PBE predicts that B₂Co₃Y (P6/mmm) has a cell volume per atom of 11 Å^3/atom. In the lab, it shows a volume of 11.01 Å³/atom (diffraction). PBE gives LiSe₂Sm (R-3m) a cell volume per atom of 24 Å^3/atom. r2SCAN predicts that O₆OsPb₂Zn (C2/m) has a cell volume per atom of 13 Å^3/atom. HSE06 gives Na₉NbO₁₆Sm₆ (P2) a cell volume per atom of 14 Å^3/atom.